DFT results

crystal  symmetry  system  functional  remark  average volume per atom [A^3/atom]  lab value
wurtzite cadmium(II) selenide  P6₃mc, hexagonal  +1% biaxial strain in the (10-10) plane  TPSS  -  30.0  unstrained CdSe (P63mc): volume = 28.05 Å³/atom (diffraction)
RbNaPdC₂  P3m1, trigonal  -  PET-OMAD-S (machine-learned potential)  -  22.8  -
In₂GaN₃  Imm2, orthorhombic  -  GFN1-xTB (tight binding)  -  15.6  -
MgSi  Pnma  -  r2SCAN  -  18.8  -
Sn₂Si  P3m1, trigonal  -  PET-MAD-S 1.6 (machine-learned potential)  -  30.0  -
Fe₂Co₃Si  P-3m1, trigonal  -  TM  -  10.9  -
ZB gallium monoarsenide  -  -  AFQMC  -  22.6  volume = 22.59 Å³/atom (diffraction)
Ag₃TeF  R3, rhombohedral  -  PBEsol+D3  doubtful: it relaxed to a cell whose proportions differ from the given one's by over 8%  18.8  -
titanium aluminium carbide 312  P6₃/mmc, hexagonal  -  TM  -  12.6  -
In₃Ga₄Sb₇  R3m, rhombohedral  -  PET-OMat-S+D3(BJ) (machine-learned potential)  -  31.5  -
Pd₇In  I4/mmm, tetragonal  -  r2SCAN  -  15.4  -
Rb₂TeO₂F₄  C2/m, monoclinic  -  PBEsol  -  17.1  -
yttrium vanadate  Cmcm, orthorhombic  -  PBEsol  -  14.8  YVO4 (I41/amd): volume = 13.28 Å³/atom (diffraction)
CaZnO₂  P4/mmm, tetragonal  -  AM05  -  11.8  -
Li₇TaO₆  R3, rhombohedral  -2.4% uniaxial strain along [0001]  r2SCAN  -  9.1  -
In₃AlP₂Sb₂  Pmm2, orthorhombic  -  PET-MAD-S 1.6 (machine-learned potential)  -  28.6  -